DFT results

Compound	Space group	System	Theory	Remark	Result	experimental value
La2CuBiS5	Ima2	-	GGA-PBEsol	-	mean clamped-ion dielectric constant 12.62; direction-averaged n(0) 3.552	-
monoclinic CdPSeS2	C2/m, no. 12	-	optB88-vdW	-	calculated lowest direct bandgap 1.801 eV	-
Ba2BiSbO5	P21	-	DFT-LDA	-	volume 17.1 Å³/atom	-
orthorhombic Y2GaSi2	Immm, no. 71	-	GGA-PBEsol	-	frequency of the lowest Γ-point optical mode (negative values denote imaginary frequencies) 114.0 cm⁻¹; electron-phonon coupling strength λ 0.397; electron MFP at 300 K 6.757 nm	-
PdNiCuGa	I-4m2	-	MACE-MPA-0 (machine-learned potential)	without LO-TO splitting	top zone-centre optical mode 215 cm⁻¹	-
triclinic Zr2Ta3Nb3O12	P1, no. 1	-	r²SCAN	-	mean interatomic distance between tantalum and its 5 nearest neighbouring atoms 2.124 angstrom	-
trigonal Ni2Zn2Ge	P-3m1, no. 164	-	GGA-PBEsol	-	single-crystal elastic constant C33 243.4 GPa; single-crystal elastic constant C44 55.32 GPa; direction-averaged ωp 6.114 eV; Drude plasma frequency for light polarized in the basal plane 6.603 eV; c-axis Drude plasma frequency 4.995 eV; ⟨ρλ⟩ (orientational average) 8.989 10⁻¹⁶ Ω m²	-
monoclinic In5GaSe6	Cm, no. 8	-	PET-OMat-S+D3(BJ) (machine-learned potential)	-	enthalpy of formation -0.48 eV per atom	-
rhombohedral Ti3Ru4Cu	R-3m, no. 166	-	OFR2	doubtful: it includes the strain energy of another functional's geometry	enthalpy of formation -0.49 eV per atom	-
cubic barium hexafluorosilicate (BaSiF6)	Fm-3m, no. 225	under biaxial strain of +3% in the (001) plane	GGA-PBEsol	-	volume 20.5 Å³/atom	unstrained BaSiF6 (R-3m): volume = 13.08 Å³/atom (diffraction)
Ag2CdGeSeS3	Cm	-	DFT-LDA	-	calculated band gap 0.20 eV	-
monoclinic NaHTe	P2_1/m, no. 11	-	r²SCAN	-	calculated lowest direct bandgap 2.579 eV	-
tetragonal dimanganese boride (Mn2B)	I4/mcm, no. 140	-	GGA-PBEsol	-	volume 8.5 Å³/atom	volume = 9.29 Å³/atom (diffraction)
monoclinic selenium disulfide (SeS2)	C2, no. 5	+1.5% strain along the [010] axis, no transverse cell relaxation	r2SCAN+D3(BJ)	-	elastic strain energy 0.138 meV/atom; tension-positive uniaxial stress 0.224 GPa	-
tetragonal LaScCu2	P4/mmm, no. 123	lattice fixed to that of LaScZn2	HSE	-	calculated band gap 0.00 eV	-
cubic Sr6HfO8	Fm-3m, no. 225	-	G0W0+BSE	-	refractive index at 589 nm including excitonic effects 1.945	-